Computed values

BiInO2 (No. 194) / DFT-HSE06 / V/N 16.6 A^3/atom
Bi2(SeO4)(TeO3)2 (No. 15) / DFT-r2SCAN / V/N 15.6 A^3/atom; vs experiment: volume 14.83 Å³/atom (173 K, diffraction)
Ca2HgZnS4 (No. 121) / DFT-r2SCAN / V/N 26.5 A^3/atom
Ti2CH (No. 166) / DFT-r2SCAN / V/N 9.9 A^3/atom
GeSb4Se4 (No. 164) / r2SCAN+rVV10 / V/N 27.2 A^3/atom
Fe3Co2 (No. 139) / DFT-r2SCAN / V/N 11.5 A^3/atom
CuHg2AlS4 (No. 121) / DFT-HSE06 / V/N 22.1 A^3/atom
BeGeN2 (Pna21) / DFT-r2SCAN / V/N 9.2 A^3/atom
zircon-type LuPO4 (I41/amd) / DFT-r2SCAN / V/N 11.5 A^3/atom; vs experiment: volume 11.45 Å³/atom (diffraction)
Sc2FeAl8 (No. 123) / DFT-r2SCAN / V/N 16.5 A^3/atom
CdAl4P4Se (No. 8) / r2SCAN+rVV10 / V/N 21.7 A^3/atom
SrMg2Bi2 (P-3m1) / r2SCANh / V/N 32.0 A^3/atom
MgCdZn2Se4 (I-42m) / DFT-HSE06 / V/N 25.3 A^3/atom
Na2HgSiTe4 (No. 5), treated as non-magnetic / r2SCAN+rVV10 / V/N 32.1 A^3/atom
Mg2Cu (No. 70) / DFT-r2SCAN / V/N 17.7 A^3/atom; vs experiment: volume 18.22 Å³/atom (diffraction)
CaCO3 (No. 2) / DFT-r2SCAN / V/N 12.0 A^3/atom; vs experiment: volume 12.03 Å³/atom (295 K, diffraction)
Mg3ZnS4 (No. 215) / r2SCANh / V/N 21.9 A^3/atom
Mg7Hg4Zn4GeS16 (No. 82) / r2SCANh / V/N 22.8 A^3/atom
Sr3Ga2O6 (No. 148) / r2SCAN+rVV10 / V/N 16.0 A^3/atom
NbW4Si10 (I4/mmm) / DFT-r2SCAN / V/N 13.6 A^3/atom
Cu2Se3 (No. 43) / DFT-HSE06 / V/N 22.0 A^3/atom
SrBiFeTiO6 (No. 4) / r2SCAN+U / V/N 12.2 A^3/atom
Zn2SnS4 (I-4) / DFT-r2SCAN / V/N 22.4 A^3/atom
LiNpO4 (No. 14) / DFT-r2SCAN / V/N 13.1 A^3/atom